Calculated properties

Within HSE06, Cl6 Li2 Rb1 Sb1 [R-3] is found to have a me* of 1.00 m_e.

Sc2TaC2 (scandium tantalum carbide) [C2/c] (biaxial ε∥ = -3%, (001) plane) was studied in r2SCAN, where its DOS within ~0.2 eV of EF equals 0.327 states/eV per atom, its total energy per atom referenced to zero strain equals 29.48 meV/atom and its average in-plane normal stress (+ tensile, − compressive) equals -11.40 GPa.

CsPbSb (cesium lead antimonide) [P6_3mc] was studied in vdW-DF-C09 (remark: doubtful), where its me* equals 0.36 m_e.

antimony trioxide [Cmcm] was studied in r2SCAN+rVV10 (remark: doubtful: it includes the strain energy of another functional's geometry), where its heat of formation equals -1.2 eV/atom. In experiments on Sb4O6 (phase not stated), the formation enthalpy is -1441 kJ/mol (298.15 K).

ScAgV2O7 (scandium silver vanadium oxide) [C2] (uniaxially strained by -1.6% along [100]) was studied in PET-OMat-S (machine-learned potential), where its total energy per atom referenced to zero strain equals 0.930 meV/atom and its uniaxial normal stress (compression negative) equals -1.275 GPa.

bismuth nickelate [R3m] was studied in CHGNet 0.3.0 (machine-learned potential), where its average volume per atom equals 12 Å³ per atom.

Within PBEsol+SOC, Fe2Co intermetallic [P-3m1] (biaxial ε∥ = +2.4%, (0001) plane) is found to have a DOS within ~0.2 eV of EF of 0.687 states/eV per atom, a highest spin moment of any atom of 2.542 μB and a magnitude of the largest atomic orbital magnetic moment of 0.085 μB.

Within PBE0, copper metasilicate [Pmma] (biaxial ε∥ = -2.4%, (001) plane) (remark: not the ground state) is found to have a calculated Eg of 4.5 eV. In the lab, unstrained CuSiO3 (dehydrated dioptase, R-3) shows a band gap of 3.52 eV (powder, 300 K, UV-VIS reflectance).